Simulation summary

At the LDA level, C8H28F10N4O2Ti2 in P21/c, no. 14 (remark: not the ground state; doubtful) shows a volume of 7.9 Å³ per atom. Experiment gives it a volume of 8.26 Å³/atom (293 K, diffraction).
At the r²SCAN+D3(BJ) level, WMo2TiSe8 in P3m1, no. 156 (+1.2% uniaxial strain along [11-20]) shows a lattice constant a of 3.342 Å, a lattice constant c of 25.83 Å, a density of 6.964 g/cm³, a mean distance to the nearest neighbour of 2.530 Å, a shortest distance from Mo to its first shell of neighbours of 2.529 Å and a longest distance from Mo to its first shell of neighbours of 2.540 Å.
At the r2SCAN level, Mn6C2O in P42/mnm, no. 136 shows a formation energy of -0.33 eV per atom.
According to LDA, TaPt7 in C2/m, no. 12 has a volume of 14.9 Å³ per atom.
At the optB88-vdW level, Pb3CdTe4 in R-3m, no. 166 (remark: doubtful: it includes the strain energy of another functional's geometry) shows a formation energy of -0.38 eV per atom.
According to MACE-MPA-0 (machine-learned potential), IrAgCu2Al4 in P3m1 (+1.6% uniaxial strain along [0001], other dimensions held) has an energy relative to the unstrained cell of 2.493 meV/atom and a uniaxial stress, positive in tension of 3.156 GPa.
According to HSE06, SnTiSe3Te in Cm, no. 8 has a calculated band gap of 0.00 eV.
According to MS2, Sc2Ru4GaIn in P4/mmm has a density of states within about 0.2 eV of the Fermi level of 1.085 states/eV per atom.
At the r²SCAN+D3(BJ) level, C3H5Br5NNb in Pna21, no. 33 shows a volume of 19.5 Å³ per atom.
At the HSE06 level, InGa6As7 in R3m, no. 160 shows a calculated band gap of 0.96 eV.
At the PBEsol level, HfAuMn in I4mm, no. 107 (on the lattice of HfPdMn) shows a net magnetic moment of 0.00 μB per atom.
According to HSE06, NbSn3S7Se in R3m, no. 160 (remark: doubtful: it includes the strain energy of another functional's geometry) has a formation energy of -0.50 eV per atom.
According to r²SCAN+rVV10, TiMo3Se6Te2 in Imm2, no. 44 (at 8 GPa) has a density of states within about 0.4 eV of the Fermi level of 0.361 states/eV per atom.
According to HSE06+D3, C5H5FIN in P21/m, no. 11 (remark: doubtful) has a hole mass (harmonic mean over directions) of 2.370 m_e.
According to MS0, TaPt2Al3 in P4/mmm (on the lattice of TaCo2Al3) has a calculated band gap of 0.00 eV.
At the PBEsol level, VPt3 in Pmmn shows a bulk modulus of 283 GPa.
At the r2SCAN level, ilmenite NiTiO3 in R-3 (R-3 order with 25% unlike pairs) shows a net magnetic moment of 0.40 μB per atom. As measured, NiTiO3 (R-3) has a saturation moment per atom of 0.446 μB (in a saturating field, 1.5 K, pulsed-field magnetisation).
At the r2SCAN level, UAu2 in Cmmm, no. 65 (+2% biaxial strain in the (001) plane) shows a volume of 21.2 Å³ per atom. Measurements on unstrained UAu2 (P-3m1) find a volume of 20.30 Å³/atom (diffraction).
At the SevenNet-l3i5 (machine-learned potential) level, ordered Sc3Sn0.5Ge0.5Te2 in C2/m, no. 12 shows a bulk modulus of 46 GPa.
At the SevenNet-l3i5+D3(BJ) (machine-learned potential) level, ordered Cd0.25Hg0.25Zn0.5Te in Pm, no. 6 (remark: without LO-TO splitting) shows a highest zone-center phonon frequency of 185 cm⁻¹.
According to rVV10, Fe3PbTe2 in P63/mmc, no. 194 has a density of 7.771 g/cm³, a mean distance to the nearest neighbour of 2.561 Å, a lattice constant a of 4.382 Å, a lattice constant c of 16.19 Å and a mean distance from the Pb site to its 3 nearest neighbours of 2.530 Å.
At the PET-OMat-S (machine-learned potential) level, Mn2B2Ge in Cmmm shows a bulk modulus of 194 GPa.
At the HSE06 level, TbAuCu4 in F-43m shows a density of states within about 0.2 eV of the Fermi level of 0.702 states/eV per atom and a spin polarisation near the Fermi level of -62.22 %.
According to HSE06, Ti2Ta5 in R-3m, no. 166 (remark: doubtful: it includes the strain energy of another functional's geometry) has a formation energy of 0.07 eV per atom.
At the TASK level, Ba4NiBiO8 in Cmmm shows a density of states within about 0.4 eV of the Fermi level of 0.141 states/eV per atom.
At the WC level, L10 CoNi (started as Cmmm) shows a net magnetic moment of 1.16 μB per atom. When CoNi (Fm-3m) is measured, the saturation moment per atom is 1.2 μB (extrapolated to 0 K and infinite field, magnetic induction).
According to PET-OMAD-S (machine-learned potential), MgPb4S3Se2 in I4/mmm, no. 139 has a shear modulus (Hill average) of 26.54 GPa, a Young's modulus (Hill average) of 66.91 GPa, an elastic constant C11 of 82.93 GPa, an elastic constant C12 of 51.94 GPa, an elastic constant C13 of 8.61 GPa and an elastic constant C33 of 115.6 GPa.
According to LAK, an ultrathin sheet of CrOCl (-0.5% uniaxial strain in its plane, at right angles to a shortest lattice vector) has an ionization potential of 6.71 eV.
At the mBEEF level, BaP2HfO6 in R-3 shows a calculated band gap of 3.21 eV.
At the r²SCAN+rVV10 level, GaBN2 in C2/m shows a volume of 11.1 Å³ per atom.
According to B3LYP, HfTe5 in Cmcm, no. 63 has a calculated smallest direct gap of 0.384 eV. Experimentally, HfTe5 (Cmcm) has a band gap of 0.01 eV (single crystal, 4.2 K, magneto-infrared Landau level spectroscopy).
At the r²SCAN+D3(BJ) level, ordered W0.25Mo0.75STe in P-6m2, no. 187 shows a calculated band gap of 0.00 eV.